Crystal & Symmetry & Case & Functional & Theoretical band gap [eV] & experiment \\
\hline
Sc2ZrGaC & P4/mmm & - & SCAN+rVV10 & 0.00 & - \\
InAl₄As₄Sb & R3m & - & HLE17 & 0.88 & - \\
CaLaZn₃In & P3m1 & at the lattice parameters of BaLaZn₃In & HSE06 & 0.00 & - \\
Sc₄ZrTiIn₆ & I4/mmm & - & HISS & 0.00 & - \\
KNaCu₂Se₂ & P-3m1 & -1% (0001) biaxial strain & r2SCANh & 1.21 & - \\
TiPt2Se3Te3 & P3m1 & on the lattice of HfPt2Se3Te3 & rev-vdW-DF2 & 0.00 & - \\
CuPtSn₈ & C222 & - & r2SCAN & 0.00 & - \\
β-Sn & I41/amd & +1.6% biaxial strain in the (100) plane & WC+SOC & 0.00 & unstrained Sn (I41/amd): band gap 0 eV (a metal, no gap) \\
LaAgO3 & Ama2 & - & revPBE0 & 3.57 & - \\
In₂Ga₂N₃As & Pmm2 & +2.4% (010) biaxial strain & HSE06 & 0.00 & - \\
AlVW & P3m1 & - & r2SCAN & 0.00 & - \\
LaCr₂Ge₂C & P4/mmm & - & PBEsol+DMFT & 0.00 & - \\